{"compound": "TiIrSi2", "space_group": "P21/m", "system": "(001) surface, 12.0 Å film", "method": "PBEsol", "vacuum work function [eV]": 4.96}
{"compound": "B2 rubidium iodide", "system": "(110) face, 18.5 Å thick layer", "method": "PBE", "computed lowest direct band-gap energy E_dir [eV]": 3.301, "expt.": "bulk RbI (rocksalt, Fm-3m): band gap 6.1 eV"}